At the HSEsol+SOC level, Ta3Ru (space group Immm) shows a calculated energy gap of 0.00 eV.
According to DFT (r2SCAN), Hg5Se3Te2 (space group C2/m) has a N(E) within ~0.2 eV of E_F of 0.398 states/eV per atom.
According to DFT (r2SCAN), InAl2BN4 (space group P-42m) (at 5 GPa) has a minimum optical phonon frequency ω_min at the Γ point (imaginary modes negative) of 216.2 1/cm, a mean phonon thermal conductivity κ_ph at a temperature of 300 K of 52.77 W/(m·K), a lattice thermal conductivity perpendicular to the c axis at 300 K of 55.87 W/(m·K), a c-axis phonon thermal conductivity κ_ph at T = 300 K of 46.56 W/(m·K) and a mean phonon thermal conductivity κ_ph at 300 K, excluding phonon-isotope scattering of 53.27 W/(m·K).
According to DFT (PBEsol), Ti2ZnSi (space group P4/mmm) has an E_form of -0.45 eV atom⁻¹.
At the r2SCAN+rVV10 level, FeNiSb (space group P-62m) (remark: not the ground state) shows a total magnetic moment per atom of 0.92 μB per atom. As measured, FeNiSb (C1_b half-Heusler, F-43m) has a saturation moment per atom of 0.787 μB.
According to DFT (r2SCAN), La6Cu3Ni (space group Amm2) (+0.5% uniaxial strain along [010]) has an elastic strain energy of 0.087 meV atom⁻¹ and an applied uniaxial stress (σ > 0 for tension) of 0.229 GPa.
According to PET-MAD-S 1.6 (machine-learned potential), epsilon-TaN (space group P-62m) (at 4 GPa) has an atomic volume of 11.3 Å^3/atom. When TaN (P-62m) at ambient pressure is measured, the volume is 11.34 Å³/atom (diffraction).
According to DFT (PBEsol), GaAl2BN4 (space group R3m) has a minimum optical phonon frequency ω_min at the Γ point (imaginary modes negative) of 121.3 1/cm.
At the MACE-MPA-0 (machine-learned potential) level, CdZn7Se2Te6 (space group Pmm2) (+0.8% biaxial strain in the (010) plane) shows an atomic volume of 29.4 Å^3/atom.
According to DFT (PBEsol), Fr5CuO2Te (space group P4/mmm) has a shear modulus (VRH average) of 6.70 GPa, an E_Hill of 18.07 GPa, an elastic tensor component C11 of 34.40 GPa, an elastic tensor component C12 of 9.41 GPa and an elastic tensor component C13 of 14.19 GPa.
At the DFT (r2SCAN) level, chalcopyrite AgAlS2 shows a low-frequency dielectric constant of 7.6.
According to vdW-DF3-opt2, B2 TiRe has an E_form of -0.41 eV atom⁻¹.
According to DFT (PBEsol), Li2CdI4 (space group C2/m) has a calculated lowest direct bandgap of 2.257 eV.
At the DFT (PBEsol) level, Os2B3 (space group P6_3/mmc) shows an E_form of -0.27 eV atom⁻¹.
At the PET-OMat-S (machine-learned potential) level, Pb5Se4Te (space group Immm) (remark: without LO-TO splitting) shows a highest-frequency Γ mode without LO–TO splitting of 136 1/cm.
At the PET-OMat-S (machine-learned potential) level, V3IrPt2 (space group C2/m) shows a shear modulus (VRH average) of 126.1 GPa, an E_Hill of 322.2 GPa, a Voigt-Reuss-Hill Poisson ratio ν_VRH of 0.278, a v_L (polycrystal) of 5.334 km s⁻¹, a shear sound speed (polycrystalline) of 2.960 km s⁻¹ and a Debye temperature derived from elastic moduli of 406.0 K.